Calculated properties

crystal & symmetry & system & functional & remark & average volume per atom [Å^3/atom] & experiment \\
\hline
tetragonal MgYZn2In & I-4m2, no. 119 & - & OFR2 & - & 20.3 & - \\
tilasite (CaMgAsO4F) & - & 8 GPa & r2SCAN meta-GGA & - & 11.3 & CaMgAsO4F (C2/c) at ambient pressure: volume 12.11 Å³/atom (diffraction) \\
orthorhombic LaPdZn2Si & Imm2, no. 44 & - & PET-OMat-S (machine-learned potential) & - & 19.2 & - \\
Sc2TiN2 & R-3m & - & DFT-LDA & - & 12.5 & - \\
TbSBr & Pmmn & - & rVV10 & not the ground state & 29.5 & - \\
rhombohedral CsLaO2 & R3m, no. 160 & - & DFT-LDA & - & 19.9 & - \\
monoclinic CuAgBi2O4 & C2/m, no. 12 & - & SevenNet-l3i5 (machine-learned potential) & - & 18.2 & - \\
trigonal HfSn4S6Se4 & P3m1, no. 156 & (0001)-plane biaxial strain: -0.75% & rVV10 & - & 24.5 & - \\